DFT (r2SCAN) predicts that YLaSi₂ (Amm2) has a mass density of 4.925 g/cm3, a mean NN distance of 2.783 Å, an a of 3.916 Å, a lattice constant b of 4.458 Å, a unit-cell parameter c of 10.97 Å and a ⟨d⟩ from the Y site to its 7 NNs of 3.105 Å.
DFT (r2SCAN) predicts that Mg₄Rh₃Ir (R-3m) has a mass density of 8.411 g/cm3, a mean NN distance of 2.674 Å, an a of 4.371 Å, a unit-cell parameter c of 21.41 Å and a ⟨d⟩ from the Ir site to its 8 NNs of 2.679 Å.
DFT (r2SCAN) predicts that CaAgCu (P4/nmm) has a mass density of 5.489 g/cm3, a mean NN distance of 2.802 Å, an a of 4.184 Å, a unit-cell parameter c of 7.309 Å and a ⟨d⟩ from the Ag site to its 8 NNs of 2.816 Å.
DFT (r2SCAN) gives Hf₂TaNbC₄ (P2/m) a mass density of 11.97 g/cm3, a mean NN distance of 2.259 Å, an a of 5.567 Å, a lattice constant b of 3.213 Å, a unit-cell parameter c of 5.581 Å and a ∠(a, c) of the conventional cell of 109.4 deg.
hybrid DFT (HSE06) gives RaMgPH (P3m1) a mass density of 5.176 g/cm3, a mean NN distance of 2.267 Å, an a of 4.461 Å, a unit-cell parameter c of 5.255 Å and a ⟨d⟩ from the P site to its 3 NNs of 2.606 Å.
DFT (r2SCAN) gives LiCuZn2 (P63/mmc) a mass density of 5.767 g/cm3, a mean NN distance of 2.514 Å, an a of 4.146 Å, a unit-cell parameter c of 7.784 Å and a ⟨d⟩ from the Li site to its 8 NNs of 2.690 Å.
r2SCAN+D3(BJ) predicts that LuSc₃C₂Cl₄ (Pm) has a mass density of 4.279 g/cm3, a mean NN distance of 2.445 Å, an a of 5.999 Å, a lattice constant b of 3.465 Å, a unit-cell parameter c of 9.105 Å and a ∠(a, c) of the conventional cell of 102.7 deg.
DFT (r2SCAN) predicts that TaNbNi (Ima2) has a mass density of 11.86 g/cm3, a mean NN distance of 2.560 Å, an a of 4.850 Å, a lattice constant b of 6.197 Å, a unit-cell parameter c of 6.196 Å and an average distance d_avg from Ta to the 15 nearest atoms of 2.986 Å.
DFT (r2SCAN) gives Na₅BiF₈ (C2/m) a mass density of 3.628 g/cm3, a mean NN distance of 2.233 Å, an a of 11.56 Å, a lattice constant b of 6.678 Å, a unit-cell parameter c of 6.833 Å and a ∠(a, c) of the conventional cell of 124.4 deg.
DFT (r2SCAN) predicts that CuAlSeS (Pm) has a mass density of 3.343 g/cm3, a mean NN distance of 2.210 Å, an a of 5.751 Å, a lattice constant b of 6.034 Å, a unit-cell parameter c of 5.771 Å and a ∠(a, c) of the conventional cell of 90.09 deg.
DFT (r2SCAN) predicts that Li₂Ba₂ZrSe₅ (C2/m) has a mass density of 4.839 g/cm3, a mean NN distance of 2.675 Å, an a of 14.17 Å, a lattice constant b of 4.198 Å, a unit-cell parameter c of 10.18 Å and a ∠(a, c) of the conventional cell of 118.6 deg.
DFT (r2SCAN) predicts that RbAlGeBr₆ (P312) has a mass density of 3.480 g/cm3, a mean NN distance of 2.653 Å, an a of 6.944 Å, a unit-cell parameter c of 7.593 Å and a ⟨d⟩ from the Al site to its 6 NNs of 2.518 Å.
In experiments on TaNi2 (I4/mmm), a = 3.16, c = 7.95 Å (diffraction). DFT-PBEsol predicts that TaNi2 (I4/mmm) has a mass density of 12.93 g/cm3, a mean NN distance of 2.570 Å, an a of 3.136 Å, a unit-cell parameter c of 7.789 Å and a ⟨d⟩ from the Ni site to its 12 NNs of 2.669 Å.
DFT-PBEsol predicts that NbVS₅ (Pnma) has a mass density of 2.392 g/cm3, a mean NN distance of 2.175 Å, an a of 14.66 Å, a lattice constant b of 6.762 Å, a unit-cell parameter c of 8.518 Å and a mean distance between the S site and its first-shell neighbors of 2.209 Å.
DFT (r2SCAN) predicts that Ba₄SiGeS₄Se₄ (Pm) has a mass density of 4.414 g/cm3, a mean NN distance of 2.505 Å, an a of 6.979 Å, a lattice constant b of 6.879 Å, a unit-cell parameter c of 9.048 Å and a ∠(a, c) of the conventional cell of 108.6 deg.
DFT (r2SCAN) predicts that Ba₂LuVO₆ (Fm-3m) has a mass density of 7.200 g/cm3, a mean NN distance of 2.128 Å, an a of 8.195 Å and a ⟨d⟩ from the Lu site to its 6 NNs of 2.201 Å.